Benchmark for Nb2SeF14 (P21/c)

Volume. Calculations give 15.4 Å³/atom with r²SCAN+rVV10. In the lab it is 16.63 Å³/atom (diffraction).